We ran DFT-PBEsol on copper disulfide (Pnnm) and found that its bulk resistivity at room temperature is 19.1 uOhm cm.
We ran PBEsol+SOC on wurtzite magnesium selenide (P6$_{3}$mc) ((11$\bar{2}$0) plane strained biaxially by +1.5%, remaining dimensions unchanged) and found that its calculated band-gap energy is 2.29 eV. Measurements on unstrained MgSe (zinc blende, F-43m) find a band gap of 4.05 eV (300 K).
When AuCd (Pnma) (constrained to the AuGa lattice) is calculated with DFT (LDA), the electronic DOS in a window of about ±0.2 eV centered on the Fermi energy is 0.286 states/eV per atom.
We ran rMS-RPBEl on K2NiF4-type Sr$_{2}$VO$_{4}$ (biaxial ε$_{∥}$ = +2%, (001) plane) and found that its calculated band-gap energy is 0.00 eV. As measured, Sr2VO4 (I4/mmm) has a band gap of 0.2 eV (film, optical conductivity).
When selenium dioxide (Fdd2) is calculated with SOGGA, the volume per atom is 13.7 Å³ per atom. In the lab, SeO2 (P42/mbc) shows a volume of 14.58 Å³/atom (139 K, diffraction).
We ran DFT-r2SCAN on Y$_{2}$Hf$_{2}$GeSi (P4mm) and found that its density is 7.776 g cm⁻³, its mean distance to the closest neighbouring atom is 2.923 Å, its lattice parameter a is 4.172 Å, its unit-cell parameter c is 7.799 Å and its avg. NN distance at the Hf site (8 neighbors) is 2.917 Å.
We ran vdW-DF-cx on Ca$_{2}$Pd$_{2}$Li (Immm) and found that its volume per atom is 20.9 Å³ per atom.
When Sc$_{5}$Ni$_{3}$ (P4/mmm) is calculated with DFT-PBEsol, the density is 4.707 g cm⁻³, the mean distance to the closest neighbouring atom is 2.683 Å, the lattice parameter a is 3.136 Å, the unit-cell parameter c is 14.38 Å and the average distance from the Sc site to the atoms in its nearest-neighbour shell is 3.065 Å.
When Mg$_{2}$Y$_{3}$Sc (P4/mmm) is calculated with r2SCAN+rVV10, the calculated band-gap energy is 0.00 eV.
We ran DFT-r2SCAN on Li$_{2}$CdGeS$_{2}$Te$_{2}$ (Fmm2) (remark: without LO-TO splitting) and found that its highest phonon wavenumber at q = 0 (without LO–TO splitting) is 386 cm^-1.
When BaAl$_{2}$Se$_{2}$Te$_{2}$ (Cccm) is calculated with DFT-PBEsol (remark: without LO-TO splitting), the highest phonon wavenumber at q = 0 (without LO–TO splitting) is 393 cm^-1.
We ran LDA+U on Rb3CuI2 (Immm) (+1% biaxial strain in the (001) plane) (remark: without LO-TO splitting) and found that its highest phonon wavenumber at q = 0 (without LO–TO splitting) is 89 cm^-1.
When RuNi$_{2}$Cu (P$\bar{6}$m2) is calculated with PET-OMat-S (machine-learned potential), the VRH shear modulus G is 78.88 GPa, the aggregate Young's modulus Y (VRH) is 208.3 GPa, the elastic constant C$_{11}$ is 308.0 GPa, the elastic constant C$_{12}$ is 143.6 GPa, the elastic constant C$_{13}$ is 130.8 GPa and the elastic constant C$_{33}$ is 311.8 GPa.
We ran BLYP on CaPtAs (P$\bar{6}$m2) and found that its electronic DOS in a window of about ±0.2 eV centered on the Fermi energy is 0.463 states/eV per atom.
We ran DFT-r2SCAN on HgCd$_{3}$S$_{3}$Se (R3m) and found that its effective mass of electrons is 0.09 mₑ.
When vanadium disulfide (R$\bar{3}$m) (biaxial ε$_{∥}$ = +1.6%, (0001) plane) is calculated with PBEsol+DMFT, the long-time d-shell moment in the paramagnet (maximum over sites) is 0.423 μB, the max. instantaneous d moment is 1.828 μB and the quasiparticle mass enhancement is 1.434.
When GaB$_{3}$As$_{2}$PSb (Cm) is calculated with DFT-PBEsol, the ΔE$_{f}$ is 0.13 eV/atom.
We ran HSE12 on GaAlS2Se (Cm) and found that its bulk modulus K is 32 GPa.
We ran DFT-PBEsol on ScZnGa$_{5}$ (P4/mmm) and found that its volume per atom is 17.4 Å³ per atom.
When CaLuS$_{2}$ (P4/mmm) is calculated with DFT (LDA), the minimum optical phonon frequency ω$_{min}$ at the Γ point (imaginary modes negative) is 113.3 cm^-1.
When K$_{2}$InBiIBr$_{5}$ (P1) is calculated with DFT-r2SCAN, the minimum optical phonon frequency ω$_{min}$ at the Γ point (imaginary modes negative) is 32.17 cm^-1, the orientationally averaged electronic relative permittivity ε$_{r}$,∞ is 4.263 and the polarization-averaged long-wavelength refractive index is 2.065.
We ran DFT-r2SCAN on LiAgTe (Cmme) and found that its ΔE$_{f}$ is -0.58 eV/atom.
When GdCuO$_{2}$ (R$\bar{3}$m) is calculated with DFT-r2SCAN, the maximum site-projected spin moment is 6.916 μB.
When tin selenide (Fmm2) is calculated with DFT (LDA) (remark: doubtful; without LO-TO splitting), the highest phonon wavenumber at q = 0 (without LO–TO splitting) is 157 cm^-1.